Computed values

compound  symmetry  case  method  remark  result  expt.
Y₂CoSn₃  Cm  -  r2SCAN meta-GGA  -  lattice constant a 10.90 Å; lattice constant b 4.535 Å; c lattice constant 7.255 Å; crystallographic density D_x 7.087 g/cm³; mean nearest-neighbor separation 2.678 Å; angle β between the conventional lattice vectors a and c 129.3 deg  -
RbAsF4  C2  -  HSE06 hybrid DFT  -  calculated E_g 6.24 eV  -
AuGeSb  P2₁3  -  DFT (PBEsol)  -  volume 21.8 Å3/atom  -
Ca₄BiS₂Br  I4/mmm  -  BEEF-vdW  -  volume 28.4 Å3/atom  -
LiAg2SbS4  I-4  +1% uniaxial strain along [110]  DFT (PBEsol)  -  lowest ω_opt(Γ) (< 0 if imaginary) 26.76 cm^-1  -
TiSi₄C₅  P3m1  -  DFT (PBEsol)  without LO-TO splitting  highest Γ-point phonon frequency 879 cm^-1  -
LiNbFeSn  F4̄3m  -  N12-SX  -  calculated E_g 1.21 eV  -
alpha-CdSO4  Pmn21  at 8 GPa  SCAN+rVV10  -  calculated E_g 4.40 eV  -
Sr₂Au₃Ga  Pmm2  -  DFT (PBEsol)  -  bulk elastic modulus 57 GPa  -
Ti₃Pd₅  P4/mmm  +0.8% biaxial strain in the (110) plane  r2SCAN meta-GGA  without LO-TO splitting  highest Γ-point phonon frequency 257 cm^-1  -
Sc₃SbTe₂  Immm  -  r2SCAN meta-GGA  -  formation energy per atom -1.27 eV atom⁻¹  -
RbCa4P2As  P4/mmm  -  HSE06 hybrid DFT  -  volume 34.7 Å3/atom  -
AcAg₂BS₄  I222  -  TPSS  doubtful: it includes the strain energy of another functional's geometry  formation energy per atom -0.86 eV atom⁻¹  -
Pt2PdSn  P4/mmm  -  HSE06 hybrid DFT  -  calculated E_g 0.00 eV  -
LaScGa2  P4/mmm  -  HISS  -  bulk elastic modulus 70 GPa  -
FeAl  Imma  +1% biaxial strain in the (001) plane  PBEsol+DMFT  -  largest persistent d-electron local moment in the paramagnet 1.264 Bohr magnetons; largest unscreened (instantaneous) d-shell local moment 2.043 Bohr magnetons; quasiparticle mass renormalisation 3.386  -
MnCoF₆  R3̄  -  HSE06 hybrid DFT  not the ground state; doubtful  directionally averaged hole effective mass (harmonic mean) 6.878 m_e  -
ZrTi₃C₂S₂  P3m1  -  DFT (PBEsol)  -  formation energy per atom -1.40 eV atom⁻¹  -
HgHI  P1  -  SG4  doubtful  directionally averaged hole effective mass (harmonic mean) 2.040 m_e  -
Ge3SSeTe  Cm  -  GLLB-SC  -  calculated minimum vertical band gap 0.668 eV  -
Cd₃STe₂  P6₃mc  -  r2SCAN+SOC  -  volume 31.8 Å3/atom  -
orthorhombic InS  -  -  PET-OMAD-S (machine-learned potential)  without LO-TO splitting  highest Γ-point phonon frequency 314 cm^-1  highest zone-centre phonon = 317.6 cm⁻¹ (single crystal, 300 K, Raman scattering)
zinc-blende GaN  F-43m  -3% uniaxial strain along [111]  GFN1-xTB (tight binding)  -  strain-induced change in total energy 6.309 meV/atom; stress along the uniaxial loading direction (positive for tension) -5.225 GPa  -
SrO₃  Aea2  -  M11  -  calculated minimum vertical band gap 10.22 eV  -